First-principles data

* Rb2UO4 (rubidium uranate) (space group I4/mmm), (100) facet, thickness t = 6.5 Å: DFT-HSE06 computed direct band gap 2.198 eV
* CuAsSe2 (space group Pnma), nanosheet, 1-layer slab: r2SCAN+rVV10 (remark: doubtful: the gap is so narrow that the bands may be crossed or inverted) computed direct band gap 0.045 eV
* SrPtTeO6 (space group P312): HISS computed direct band gap 5.204 eV
* SiO2 (silica) (space group P2_1/c), (001) facet, thickness t = 12.3 Å: optB86b-vdW computed direct band gap 5.758 eV [lab value: bulk SiO2 (P42/mnm): optical gap = 8.75 eV (single crystal, 290 K, optical absorption threshold)]